crystal, symmetry, functional, average volume per atom [Å3/atom], experiment
Ta3CN2, Cm, r2SCAN, 11.0, -
Si2GeO6, C222, MACE-MPA-0 (machine-learned potential), 14.8, -
Hg2AsI, R3m, PET-OMat-S (machine-learned potential), 36.2, -
ScAl2In3N6 (scandium aluminum indium nitride), P2/m, r2SCAN, 11.1, -
YAl3O6 (yttrium aluminum oxide), R3, MACE-MPA-0+D3(BJ) (machine-learned potential), 9.7, -
HfTiTaN3 (hafnium titanium tantalum nitride), P3m1, PET-OMAD-S (machine-learned potential), 10.4, -
Sn3GeO8, I-42m, MACE-MPA-0+D3(BJ) (machine-learned potential), 11.0, -
NbNiSi (niobium nickel silicide), F-43m, PET-OMat-S (machine-learned potential), 15.2, -
NaSr3BiO6 (sodium strontium bismuth oxide), R-3c, PBE, 15.8, -
Ag-Pd-Zn compound AgPd3Zn4, R-3m, PBE, 15.1, -
HfGeSn2O8, Immm, PBE, 12.0, -
TaSiC2, P-4m2, PBEsol, 12.2, -
Cd3SSe2, I-4m2, PET-OMAD-S (machine-learned potential), 27.0, -
InNaH2O2, C2, PBE, 12.7, -
In3GaN4, C2/m, GFN1-xTB (tight binding), 13.4, -
PbSi3C3Sn, Pm, LDA, 14.8, -
ZrGeHf4O12, I222, MACE-MPA-0 (machine-learned potential), 23.0, -
Rb2CaCdCl6 (rubidium calcium cadmium chloride), P4/mmm, SevenNet-l3i5+D3(BJ) (machine-learned potential), 29.6, -
Al6Ga2P7Sb, Cm, GFN1-xTB (tight binding), 22.1, -
zinc blende gallium arsenide, F-43m, LDA, 22.5, volume = 22.59 Å³/atom (diffraction)
SnZrN2Cl2, Pmm2, PBE+D3(BJ), 19.7, -
InAlN2 (indium aluminum nitride), Pmn21, PET-OMAD-S (machine-learned potential), 12.7, -
ZrNbO4 (zirconium niobium oxide), P-4m2, PBE, 11.1, -
Sn2CdMnCu4S8, Amm2, LDA, 19.8, -
AuLiTe4 (gold lithium telluride), P2/c, PET-OMat-S+D3(BJ) (machine-learned potential), 27.0, -
TiW6, Fmmm, EAM (force field), 16.1, -
HfZrTi6N8 (hafnium zirconium titanium nitride), P2/m, GFN1-xTB (tight binding), 9.4, -
InScZnO4, R3m, SevenNet-0 (machine-learned potential), 13.1, -
Ti4LaSr2NaO12, P-42m, r2SCAN+rVV10, 11.7, -
CdTeMoO6, P-421m, PET-OMAD-S+D3(BJ) (machine-learned potential), 13.5, volume = 14.05 Å³/atom (diffraction)
chalcopyrite ZnSiAs2, I-42d, PET-OMat-S+D3(BJ) (machine-learned potential), 21.4, -
RuNiGe2, Pmn21, r2SCAN, 14.1, -